First-principles data

Q: What does r²SCAN give for marcasite-type FeSe₂ (space group Pnnm, no. 58)?
A: The elastic constant C33 is 246 GPa, the elastic constant C44 is 78.8 GPa and the elastic constant C66 is 117 GPa.

Task: estimate the r²SCAN result for chalcopyrite ZnSnP₂ (space group I4̄2d, no. 122).
Answer: elastic constant C33 114 GPa, elastic constant C44 57.1 GPa and elastic constant C66 56.8 GPa

Task: estimate the vdW-DF2 result for BaMgF₄ (space group Cmc2₁, no. 36).
Answer: elastic constant C33 93.6 GPa, elastic constant C44 21.5 GPa and elastic constant C66 29.5 GPa

Q: What does SCAN give for chalcopyrite CuGaTe2 (space group I-42d)?
A: The elastic constant C33 is 78.9 GPa, the elastic constant C44 is 37.9 GPa and the elastic constant C66 is 38.7 GPa.

Q: What does HSE06+D3 give for trippkeite CuAs₂O₄?
A: The elastic constant C33 is 176 GPa, the elastic constant C44 is 19.2 GPa and the elastic constant C66 is 31.4 GPa.

Measurements on Cr2O3 (R-3c) find a C33 of 362 GPa (eskolaite, 298 K) and a C44 of 159 GPa (eskolaite, 298 K).
Q: What does vdW-DF2 give for alpha-Cr₂O₃?
A: The elastic constant C33 is 300 GPa, the elastic constant C44 is 129 GPa and the elastic constant C66 is 94.0 GPa.

As measured, Al2O3 (R-3c) has a C33 of 496 GPa (sapphire, single crystal), a C44 of 145 GPa (sapphire, single crystal) and a C66 of 168 GPa (sapphire, single crystal).
Task: estimate the RPBE result for α-Al2O3 (space group R-3c).
Answer: elastic constant C33 436 GPa, elastic constant C44 122 GPa and elastic constant C66 143 GPa

Task: estimate the r2SCAN0 result for Y-124 (Ba₂YCu₄O₈).
Answer: elastic constant C33 218 GPa, elastic constant C44 8.8 GPa and elastic constant C66 64.1 GPa

Q: What does GGA-PBEsol give for AlB2-type MgB₂?
A: The elastic constant C33 is 267 GPa, the elastic constant C44 is 75.3 GPa and the elastic constant C66 is 185 GPa.

Experimentally, CdSe (P63mc) has a C33 of 83.66 GPa (hexagonal, class 6mm), a C44 of 13 GPa and a C66 of 14.3 GPa.
Task: estimate the rVV10 result for wurtzite CdSe (space group P63mc).
Answer: elastic constant C33 73.4 GPa, elastic constant C44 10.8 GPa and elastic constant C66 12.0 GPa

Q: What does DFT-LDA give for L12 ZrRh3 (space group Pm-3m)?
A: The elastic constant C33 is 378 GPa, the elastic constant C44 is 168 GPa and the elastic constant C66 is 168 GPa.

Experimentally, YS (Fm-3m) has a C44 of 30 GPa.
Q: What does revPBE give for NaCl-type YS?
A: The elastic constant C33 is 214 GPa, the elastic constant C44 is 22.1 GPa and the elastic constant C66 is 22.1 GPa.

Q: What does PBE+D3 give for NaMnF₃ (space group Pnma, no. 62)?
A: The elastic constant C33 is 90.0 GPa, the elastic constant C44 is 21.0 GPa and the elastic constant C66 is 25.4 GPa.

Task: estimate the BLYP result for AlO(OH) (space group Pmn21).
Answer: elastic constant C33 226 GPa, elastic constant C44 103 GPa and elastic constant C66 105 GPa

When InAs (F-43m) is measured, the C44 is 39.5 GPa (zincblende).
Q: What does revTPSS give for ZB InAs?
A: The elastic constant C33 is 74.6 GPa, the elastic constant C44 is 33.8 GPa and the elastic constant C66 is 33.8 GPa.

Q: What does GGA-PBEsol give for rock-salt YbTe?
A: The elastic constant C33 is 122 GPa, the elastic constant C44 is 20.0 GPa and the elastic constant C66 is 20.0 GPa.